Computed values

According to DFT-r2SCAN, ZrInTe (P4/nmm) has a lattice constant a of 4.035 Å and a lattice constant c of 8.967 Å. According to DFT-PBEsol, L21 TiCo2Al has a density of states within about 0.4 eV of the Fermi level of 0.595 states/eV per atom, a spin polarisation near the Fermi level of 35.63 % and a largest spin moment on one atom of 0.547 μB. In the lab, it shows an ordered moment of 0.35 μB (for Co). At the optB88-vdW level, NaSbSeS (P2/m) shows a volume of 24.6 Å³/atom. At the DFT-PBEsol level, a (11-20) slab of ordered Zr0.75Ti0.25As (P3m1) (7.5 Å film) shows a surface energy of 1.59 J/m2. According to DFT-HSE06, a (100)-oriented slab of Zr2Nb (about 8 Å thick, with Ta for the outermost Nb) has a calculated band gap of 0.00 eV. According to rMS-RPBEl, S substituting for Se (site 4 of 4) in W3MoSe8 (P-6m2) (1 in 24) (remark: doubtful: it includes the strain energy of another functional's geometry) has a substitution energy of -0.32 eV. According to DFT-r2SCAN, Sr3MgCd3La (I4/mmm) has a volume of 32.8 Å³/atom. According to DFT-PBEsol, a (110) slab of Co2PtCu2 (Immm) (4.2 Å film) has a work function of 5.17 eV. At the DFT-r2SCAN level, Co5Ge (Cmmm) shows a lattice constant a of 3.603 Å, a lattice constant b of 10.45 Å and a lattice constant c of 3.610 Å. At the DFT-HSE06 level, a neutral C interstitial in RhZn15 (P312) (48-atom cell) shows a density of states within about 0.4 eV of the Fermi level of 0.205 states/eV per atom. At the MACE-MPA-0 (machine-learned potential) level, a neutral zinc vacancy defect (next to 6 Ga and 4 Zn) in LaZn5Ga7 (C2) (26-atom cell, from the pure elements) shows a formation energy of 0.12 eV. At the MS-PBEl level, a (11-20) slab of BeHgS2 (R3m) (7.5 Å film) shows a calculated band gap of 1.98 eV. According to AM05, a neutral scandium vacancy defect in Sc2HfB6 (P6/mmm) (27-atom cell) has a density of states within about 0.4 eV of the Fermi level of 0.242 states/eV per atom. At the DFT-PBEsol level, a (10-10) slab of CaCuAs (P-62m) (5.8 Å film) shows a work function of 2.82 eV. At the DFT-PBEsol level, a (001) slab of NaVF4 (P21/c) (7.3 Å film) shows an ionization energy of 4.03 eV. At the r2SCAN+D3(BJ) level, ordered Sc0.6Ga0.4N (Immm) shows a formation energy of -1.40 eV/atom.